Crystal	Space group	System	Functional	V/N [A^3/atom]	experimental value
HfO2	P42/nmc	-	PBEsol	11.0	HfO2 (P21/c): volume = 11.53 Å³/atom (diffraction)
GaBAsSb	P3m1	-	PBEsol	19.5	-
Ba2FeNbO6	No. 38	-	PBE	13.9	-
AgCu4	No. 12	+2% (100) biaxial strain	PBEsol	12.6	-
MoV3O8	No. 8	pressurized to 12 GPa	LDA	10.2	-
2H-InAs	-	-	PBE	29.6	InAs (F-43m): volume = 27.79 Å³/atom (diffraction)
YIn3	No. 221	pressurized to 10 GPa	PET-OMAD-S (machine-learned potential)	21.1	YIn3 (Pm-3m) at ambient pressure: volume = 24.33 Å³/atom (diffraction)
ZnTe	F-43m	at 1 GPa	r²SCAN	27.7	ZnTe (F-43m) at ambient pressure: volume = 28.22 Å³/atom (diffraction)